DFT results

CuSe2 [Pa-3], (001) surface, 9.0 Å film
functional: LDA
mean nearest-neighbour distance: 2.389 angstrom
height difference between the highest and lowest nuclei in the film: 7.442 angstrom
min. internuclear distance: 2.360 angstrom

wurtzite cadmium sulfide (11-20) surface [P63mc], 6.2 Å thick film
functional: PBEsol+D3(BJ)
E_vac − E_VBM: 6.00 eV
observed: CdS (P63mc): ionisation energy = 7.26 eV (photoemission)

Ag2As2S3Se3 [Cm]
functional: GGA-PBE
ρ_calc: 4.399 g/cm^3
mean nearest-neighbour distance: 2.395 angstrom
length of lattice vector a: 10.27 angstrom
b: 8.050 angstrom
c-axis length: 7.611 angstrom
interaxial angle β in the conventional cell: 123.0 deg

InScY2N4 (010) surface [C2/m], 5.0 Å thick film
functional: GGA-PBEsol
E_vac − E_VBM: 3.40 eV

Sn2Si3C4Ge [P1]
functional: r²SCAN
remark: doubtful: it includes the strain energy of another functional's geometry
ΔHf: 0.31 eV atom⁻¹

MoWO6 [Pmn21], ultrathin sheet, thickness 1 layer
functional: vdW-DF2
remark: doubtful
EA: 7.24 eV

AlNbTiC [P-6m2], Ge replacing Al (Ge_Al) (next to 6 Al and 6 Ti), 1 of 8 replaced
functional: GGA-PBEsol
electronic density of states near the Fermi level (within about 0.4 eV): 0.344 states/eV per atom

Ca2NH (calcium nitride hydride) [P-3m1], (11-20) facet, 5.3 Å thick film
functional: GGA-PBE
height difference between the highest and lowest nuclei in the film: 3.364 angstrom
min. internuclear distance: 2.151 angstrom